Simulation summary

Formula & Space group & System & Method & Remark & Result & experimental value \\
\hline
InMgH$_5$ & Immm, #71 & - & HSE06+BSE & - & optical transition energy (median) 4.952 eV & - \\
TaTl$_2$CsSe$_4$ & I$\bar{4}$2m, #121 & - & GAM & - & m$_e$* 2.25 m_e & - \\
Nb$_2$CaKO$_6$ & Cmmm, #65 & - & HSE06 & doubtful: it includes the strain energy of another functional's geometry & ΔH$_f$ -2.8 eV/atom & - \\
MgGeS$_2$ & P4/mmm, #123 & - & PET-MAD-S 1.6 (machine-learned potential) & - & B$_0$ 70 GPa & - \\
WMo$_3$O$_{12}$ & Cm, #8 & - & evGW@r2SCAN & - & calculated electronic band gap 3.7 eV & - \\
HfAg$_3$NaTe$_4$ & P$\bar{4}$3m, #215 & - & SevenNet-l3i5 (machine-learned potential) & - & longitudinal sound velocity v$_l$ (polycrystalline) 2.560 km/s; shear sound speed (polycrystalline) 1.134 km/s; elastic Debye temperature θ$_D$ 118.5 K & - \\
CrNiSn & F-43m & - & PET-OMat-S (machine-learned potential) & not the ground state; without LO-TO splitting & highest-frequency Γ mode without LO–TO splitting 216 cm^-1 & - \\
C$_{22}$H$_{24}$S$_2$ & P$\bar{1}$, #2 & at 2 GPa & HSEsol & doubtful & hole eff. mass (directional harmonic avg.) 2.100 m_e & - \\
Sr2AgAuO4 & C2/m & - & HSE06 & - & cell volume per atom 16 A^3/atom & - \\
AlGa$_4$InSb$_6$ & Pmm2, #25 & - & r²SCAN & - & calculated direct band gap 0.466 eV & - \\
Ni$_7$PdSi$_8$ & Cm, #8 & - & MACE-MPA-0 (machine-learned potential) & - & B$_0$ 161 GPa & - \\
GaCuTe$_2$ & Pm, #6 & -0.8% biaxial strain in the (001) plane & HSE06+D3(BJ) & doubtful & calculated direct band gap 0.948 eV & unstrained GaCuTe2 (chalcopyrite, I-42d): band gap 1.23 eV \\
CsBaP & F-43m & - & PBEsol & - & hole eff. mass (directional harmonic avg.) 0.899 m_e; Hill shear modulus 6.35 GPa; E$_{VRH}$ 17.41 GPa; elastic stiffness coefficient c$_{11}$ 41.52 GPa; elastic stiffness coefficient c$_{12}$ 12.97 GPa & - \\
TaNb7 & I4/mmm & - & r²SCAN & - & cell volume per atom 18 A^3/atom & - \\
CoSc$_2$Si$_2$ & C2/m, #12 & - & PBE & - & a-axis lattice constant 9.878 Å; b-axis lattice constant 3.956 Å; lattice constant c 9.437 Å; β (conventional cell) 118.8 deg & - \\
W$_3$NbSSe$_7$ & P3m1, #156 & at 3 GPa & GFN1-xTB (tight binding) & - & cell volume per atom 17 A^3/atom & - \\
MnFe3P4 & Pmm2 & - & PBEsol & - & cell volume per atom 11 A^3/atom & - \\
InZn$_2$AgSe$_4$ & Pm, #6 & - & r²SCAN & - & cell volume per atom 25 A^3/atom & - \\
Hg$_4$PbMg$_2$S$_7$ & R3m, #160 & - & PBEsol & doubtful: the gap is so narrow that the bands may be inverted & hole eff. mass (directional harmonic avg.) 0.164 m_e & - \\
NbFe6Ir & P4/mmm & - & WC & - & net magnetization 1.7 μB/atom & - \\
Hg$_3$CdZnS$_2$Te$_3$ & Pm, #6 & +0.5% biaxial strain in the (001) plane & SOGGA & - & strain energy E$_s$ 0.314 meV per atom; mean biaxial stress (tension positive) 0.412 GPa & - \\
C$_8$H$_8$BrNO$_2$ & P2$_1$, #4 & at 2 GPa & r2SCAN+D3(BJ) & - & first-shell N bond distance (max.) 1.012 Å; ΔV/V -10.80 % & - \\
Ti3MoMn4 & Fmmm & - & r²SCAN & doubtful: it includes the strain energy of another functional's geometry & ΔH$_f$ -0.1 eV/atom & - \\
Ta$_5$C$_3$Sb$_2$ & R$\bar{3}$m, #166 & - & PET-OMat-S (machine-learned potential) & - & cell volume per atom 15 A^3/atom & - \\
AlCo$_2$Ta & Fm$\bar{3}$m, #225 & -0.5% biaxial strain in the (001) plane & PBEsol+SOC & - & electronic density of states near the Fermi level (within about 0.2 eV) 0.489 states/eV per atom; maximum local spin moment 0.952 μB; maximum absolute m$_{orb}$ over all atomic sites 0.053 μB & unstrained AlCo2Ta (Fm-3m): ordered moment 0.75 μB (for Co) \\
Pd$_3$Co$_5$ & R3m, #160 & at 2.5 GPa & r²SCAN & - & electronic density of states near the Fermi level (within about 0.2 eV) 0.829 states/eV per atom; spin polarisation in the vicinity of the Fermi level -66.13 %; maximum local spin moment 2.148 μB & - \\
Pt$_2$HfNbTe$_8$ & C2/m, #12 & - & rVV10 & - & B$_0$ 40 GPa & - \\
Mo$_5$Mn$_4$Ti & P4/mmm, #123 & - & r²SCAN & doubtful & electronic density of states near the Fermi level (within about 0.2 eV) 0.986 states/eV per atom; spin polarisation in the vicinity of the Fermi level 40.54 %; Hill shear modulus 47.65 GPa; E$_{VRH}$ 129.5 GPa; elastic stiffness coefficient c$_{11}$ 210.5 GPa; elastic stiffness coefficient c$_{12}$ 132.4 GPa & - \\
Ga$_6$PAs$_5$ & R3, #146 & - & HSE06 & - & calculated direct band gap 1.551 eV; optical transition energy (median) 4.885 eV & - \\
CuCNTe & P6$_3$mc, #186 & - & PBEsol & - & B$_0$ 43 GPa & - \\
W4Ru2CoCu & Amm2 & - & PBEsol+DMFT & - & maximum long-time d-shell magnetic moment in the paramagnetic phase 0.281 μB; maximum equal-time d-shell moment 1.518 μB; ratio of the quasiparticle effective mass to the band mass 1.182 & - \\
CdCN$_2$ & P6$_3$/mmc, #194 & - & PET-OMat-S (machine-learned potential) & - & B$_0$ 87 GPa & - \\